First-principles data

| Formula | Space group | System | Method | Remark | Result | lab value |
|---|---|---|---|---|---|---|
| ZnMn6Si4 | R-3m | - | GGA-PBE | - | net magnetization 0.9 μ_B/atom | - |
| TiNbS4 | P-6m2 | - | DFT-LDA | doubtful: it includes the strain energy of another functional's geometry | E_form -1.4 eV atom⁻¹ | - |
| AgO | P42/mmc | - | GGA-PBEsol | - | atomic volume 14 A^3/atom | AgO (C2/c): volume = 13.33 Å³/atom (diffraction) |
| Al3B3N5As | P3m1 | using the Al3B3N5P cell parameters | HSE06 hybrid DFT | doubtful: the cells may differ in a second way, such as a distortion that only some of them made, so their differences needn't come from the stated change | calculated band gap 0.0 eV | - |
| GeS | - | atomically thin sheet, using the GeSe cell parameters | WC | - | calculated band gap 1.5 eV | - |
| AuNiSi4 | P4/mmm | under 4.5 GPa pressure | GGA-PBEsol | doubtful | density of states N(E) averaged over approximately E_F ± 0.2 eV 0.364 states/eV per atom | - |
| PtNi | Pm-3m | - | DFT-LDA | doubtful: it includes the strain energy of another functional's geometry | E_form 0.0 eV atom⁻¹ | PtNi (P4/mmm): formation enthalpy = -19 kJ/mol, or -0.096 eV/atom (298 K, calorimetry) |
| FePbCO4 | Cmce | - | r2SCAN meta-GGA | - | maximum site-projected spin moment 3.650 Bohr magnetons | - |
| NaLaZr2O6 | I-42m | +2% biaxial strain in the (001) plane | GGA-PBE | - | out-of-plane strain ε_⊥ for the (001) orientation -1.120 % | - |
| cubic perovskite AlYO3 | - | under 10 GPa pressure | SevenNet-0+D3(BJ) (machine-learned potential) | - | atomic volume 10 A^3/atom | AlYO3 (P63/mmc) at ambient pressure: volume = 12.34 Å³/atom (diffraction) |
| wurtzite BN | - | - | DFT-LDA | - | E_form -1.6 eV atom⁻¹ | formation enthalpy = -263.2 kJ/mol (powder, 298.15 K, fluorine bomb calorimetry) |
| AgLi2Cl3 | Immm | ε_biax = +1.6% in the (100) plane | GGA-PBEsol | without LO-TO splitting | highest optical phonon frequency at Γ 278 cm-1 | - |
| CuAl2Co5 | P3m1 | - | DFT-LDA | - | E_form -0.1 eV atom⁻¹ | - |
| Cu2Ni2N | P4/mmm | +0.8% uniaxial strain parallel to [110] | SevenNet-l3i5 (machine-learned potential) | - | ΔE vs. the undeformed cell 0.165 meV/atom; σ (uniaxial, tension positive) 0.617 GPa | - |
| ScIn3O6 | R3 | - | HSE06 hybrid DFT | - | calculated minimum vertical band gap 3.550 eV | - |
| NiCoGeSi | Pmc21 | - | PET-MAD-S 1.6 (machine-learned potential) | - | atomic volume 12 A^3/atom | - |
| LaGaSc2O6 | R3 | - | MACE-MPA-0+D3(BJ) (machine-learned potential) | - | atomic volume 12 A^3/atom | - |
| Mo2GaLiO8 | P-1 | ε_biax = -2.4% in the (010) plane | GGA-PBEsol | doubtful: two programs disagree under PBEsol | m_h* (harmonic average over directions) 5.133 m_0 | - |
| TaAlO4 | C2/m | - | HSE06@PBE | - | calculated minimum vertical band gap 6.325 eV | - |
| Sn3Ge4Si5 | P3m1 | - | PET-OMAD-S (machine-learned potential) | - | B_0 63 GPa | - |
| rock-salt InP | Fm-3m | - | GGA-PBEsol | - | density of states N(E) averaged over approximately E_F ± 0.2 eV 0.519 states/eV per atom; avg. Fermi velocity v_F 7.573 10⁵ m/s; Hill shear modulus 40.69 GPa; E_Hill 105.5 GPa; E − E_WZ 176.4 meV/atom; Poisson's ratio ν_H in the Hill approximation 0.297 | InP (F-43m): shear modulus = 34.3 GPa (isotropic average of measured elastic constants), Young's modulus = 89 GPa, Poisson's ratio = 0.292 (isotropic average of measured elastic constants) |
| SnAl3Cr2Ba5 | P-6m2 | - | GGA-PBE | - | net magnetization 0.0 μ_B/atom | - |
| GeSiN2O | Cc | -2% uniaxial strain along [010] | BLYP | - | electron band mass 0.51 m_0 | - |
| InGa3Al2N6 | Cm | +2% biaxial strain in the (001) plane | mBJ | - | electron band mass 0.26 m_0 | - |
| α-SnS | Pnma | +2.4% (100) biaxial strain, out-of-plane dimension fixed | DFT-LDA | - | lowest zone-center optical phonon frequency (negative if imaginary) 44.66 cm-1 | - |
| Cu4NaSe3 | P4/mmm | - | GGA-PBE | - | atomic volume 19 A^3/atom | - |
| GeTe | - | sheet, +1.5% biaxial strain in its plane | GGA-PBEsol | - | m_h* (harmonic average over directions) 0.114 m_0; ΔE vs. the undeformed cell 3.921 meV/atom; mean normal membrane stress (tension positive) 0.928 N/m | - |
| ZnSiN2 | R3m | - | PBE+D3 | - | calculated band gap 0.9 eV | - |
| Si3CGe2 | P3m1 | under 8 GPa pressure | GGA-PBE | - | calculated band gap 0.0 eV | - |
| Hf2MgO5 | Cmcm | - | SevenNet-l3i5 (machine-learned potential) | without LO-TO splitting | highest optical phonon frequency at Γ 707 cm-1 | - |
| Re2Mo2WS10 | - | atomically thin sheet | GGA-PBE | - | electron affinity χ 4.4 eV | - |
| In3GaTe2Se2 | P3m1 | -0.5% uniaxial strain along [1-100] | HSE03 | - | calculated band gap 0.7 eV | - |